Computed values

(100) B₂NP surface in No. 31, 12.9 Å thin film / HSE06 / calculated minimum direct energy gap: 2.181 eV
CrN₂ (chromium dinitride) in No. 187, (11-20) slab, 8.0 Å thin film / PBEsol / largest atomic spin magnetic moment: 1.786 Bohr magnetons
FeSr₂O₃Br in No. 129, nanosheet, 1L / HSE06+D3(BJ) / largest atomic spin magnetic moment: 4.155 Bohr magnetons
Al₄Fe₅Cr in No. 123 / PBEsol / magnetic moment per atom: 0.13 μB/atom
Ga₃La₃Ge in No. 44 / PBEsol (remark: without LO-TO splitting) / ω_max(Γ): 238 cm^-1
NbScSi in No. 139 / HSE06 (remark: doubtful: it includes the strain energy of another functional's geometry) / formation energy from the elements: -0.70 eV atom⁻¹
(110) Pd₅HfSc₄ surface in No. 123, 9.2 Å thin film / PET-OMat-S (machine-learned potential) / surface energy: 1.12 J/m²
Zn2PN3 in Cmc21, Co substituting for P, 1 in 6 / PET-OMat-S (machine-learned potential) / substitution energy E_sub: 4.64 eV
ThAsS in No. 129 / TM / DOS within ~0.2 eV of E_F: 0.337 states/eV per atom
(100) Pd₂Te₂SeS surface in No. 4, 12.2 Å thin film / LDA / DOS within ~0.2 eV of E_F: 0.441 states/eV per atom
SnHgCu₂S₄ in No. 42 / r2SCAN / calculated band gap: 0.00 eV [experiment: SnHgCu2S4 (I-42m): band gap = 0.9 eV (powder, diffuse reflectance)]
(11-20) Al₂MnMo₃C₂ surface in No. 156, 4.4 Å thin film / HSE06 / calculated band gap: 0.00 eV
delafossite CuGaO2 in R-3m, Re substituting for Ga, 25% Re / r2SCAN (remark: doubtful: the moment doesn't fit the electron count, so bands are partly filled on this k-mesh) / total magnetic moment per cell: 2.139 Bohr magnetons / largest atomic spin magnetic moment: 1.328 Bohr magnetons
Mg2SeI2 in R-3m, sheet, 3 layers / MACE-MPA-0+D3(BJ) (machine-learned potential) / energy of cleavage: 0.24 J/m²
Li₂ZrO₃ (lithium zirconium oxide) in No. 65, (100) slab, 6.3 Å thin film / r2SCAN / EA: 2.43 eV
BaMg4In8 in C2/m / PBEsol / lattice parameter a: 11.89 Å / lattice parameter b: 10.30 Å / unit cell dimension c: 6.180 Å
Al₂Hf₈C₃N₃ in No. 164, neutral nitrogen on the carbon site (site 1 of 2), 48-atom supercell, referenced to the pure elements / PBEsol / E_form: -2.09 eV
AlZnNi₄Zr₂ in No. 164 / HSE06 (remark: doubtful: it includes the strain energy of another functional's geometry) / formation energy from the elements: -0.53 eV atom⁻¹
Al₄NiIrRu₄ in No. 99, neutral nickel on the iridium site, 40-atom supercell, referenced to the pure elements / MACE-MPA-0 (machine-learned potential) / E_form: -0.22 eV
InBP₂ in No. 160, germanium substituting for indium (site 2 of 2), 1/8 substitution / r²SCAN+SOC / DOS within ~0.4 eV of E_F: 0.135 states/eV per atom
Sn₅Ge₇ in No. 8, silicon substituting for germanium (site 2 of 7), dopant: Si, 14.3% / OFR2 / DOS within ~0.4 eV of E_F: 0.076 states/eV per atom
Mn₂Sr₂O₅ in No. 55 / r²SCAN+rVV10 (remark: not the ground state) / largest atomic spin magnetic moment: 3.333 Bohr magnetons [experiment: ordered moment = 3.44 μB (for Mn, 20 K, neutron powder diffraction)]
CaZn2Sb2 in P-3m1, (10-11) surface, 13.6 Å film / LDA / calculated minimum direct energy gap: 0.410 eV [experiment: bulk CaZn2Sb2 (P-3m1): band gap = 0.26 eV (polycrystal, thermal gap from the Seebeck maximum)]
SnTi₄C₂P in No. 187, tantalum substituting for titanium (site 2 of 2), 1/16 substitution / HSE06 / substitution energy E_sub: 0.41 eV
La2PtGe3 in Pmm2 / HSE03 / DOS within ~0.4 eV of E_F: 0.384 states/eV per atom
(001) Ag₅Pd₄ surface in No. 139, 6.0 Å thin film / HSE12s (remark: doubtful: the k-mesh, or the interpolation on it, may be too coarse) / work function: 4.61 eV
IrRu₂Hf₃ in No. 123 / PET-OMat-S (machine-learned potential) / bulk modulus B: 195 GPa
IrTiGe in No. 187 / MACE-MPA-0 (machine-learned potential) / formation energy from the elements: -0.71 eV atom⁻¹
CuPSe in No. 62, zinc substituting for copper, 1/8 substitution / LDA (remark: doubtful: it includes the strain energy of another functional's geometry) / substitution energy E_sub: -0.36 eV
TaSn in P213, (001) surface, 13.5 Å film / rMS-RPBEl / calculated band gap: 0.00 eV
SnGe₃C₆ in No. 160 / rVV10 / DOS within ~0.4 eV of E_F: 0.174 states/eV per atom
SbVO4 in I41md, neutral O vacancy (next to 1 Sb and 2 V), 24-atom cell / r²SCAN+D3(BJ)-ATM / calculated largest energy gap near the Fermi level: 0.417 eV / calculated gap between the highest occupied and lowest unoccupied levels: 0.417 eV